Computed values

| formula | symmetry | system | theory | calculated band gap E_g [eV] | measured |
|---|---|---|---|---|---|
| NaLiBi₂O₆ | R3 | on the lattice of NaLiNb2O6 | HSE06@PBE | 3.01 | - |
| 18H-SiC | P3m1 | +2% biaxial strain in the (11-20) plane, other dimensions held | GFN1-xTB (tight binding) | 2.23 | unstrained SiC (phase not stated): band gap 3.26 eV |
| CdZnS₂ | R3m | on the lattice of CdZnSe2 | HSE06@PBE | 1.97 | - |
| BeIn₂P₂S | P6̄m2 | - | rSCAN | 0.45 | - |
| GeC₃O₈ | C2 | - | PBE0@PBE | 7.15 | - |
| GeSi₂N₄ | Pm | -2.4% biaxial strain in the (001) plane | PBEsol | 3.82 | - |
| Na₅Sb₅P₆H₂ | Cm | +1.5% shear strain between [100] and [010] | HSE06@PBE | 0.80 | - |
| PbIn2ZrO6 | R32 | at 3 GPa | HSE06@PBE | 3.30 | - |
| GaBP₂ | P4̄m2 | -2% biaxial strain in the (001) plane | B3LYP | 1.35 | - |
| K₂TaNbO₆ | P4mm | -1.5% uniaxial strain along [100] | PBE | 1.61 | unstrained KTa0.5Nb0.5O3 (alloy): band gap 3.6 eV |
| 2H-SnS₂ | P3̄m1 | - | HSE06@PBE | 2.02 | band gap 2.14 eV (300 K, optical absorption) |
| NaCl-type NaBr | - | - | PBE+D3(BJ) | 4.28 | band gap 7.5 eV (NaCl structure, approximate value) |